crystal	symmetry	system	method	remark	V/N [Å^3/atom]	lab value
carbon monoxide (CO)	Pnma, no. 62	-	PBEsol+D4	doubtful: it relaxed to a cell whose proportions differ from the given one's by over 8%	22.7	-
Ga2 Mn1 Re1 Si2	Imma, no. 74	-	PET-OMat-S (machine-learned potential)	-	13.3	-
ordered Hf$_{0.5}$Zr$_{0.5}$S$_{1.5}$Te$_{0.5}$	P3m1, no. 156	biaxially strained by +1.5% in the (0001) plane	r²SCAN+D3(BJ)	-	25.1	-
pyrite-type SiN$_{2}$	-	uniaxial strain ∥ [111]: -2%	SevenNet-l3i5 (machine-learned potential)	-	7.5	-
ordered GaTe$_{0.5}$Se$_{0.5}$	P-6m2, no. 187	-	r²SCAN+D4	-	27.5	-
Al1 La1 Sn2	P-3m1, no. 164	-	PET-MAD-S 1.6 (machine-learned potential)	-	28.1	-
Ag4 Ga1 Zn2	Cmmm, no. 65	-	HSE06	-	17.6	-
LaNi2P2	I4/mmm	at 2.5 GPa	r²SCAN	-	15.1	LaNi2P2 (I4/mmm) at ambient pressure: volume = 15.47 Å³/atom (diffraction)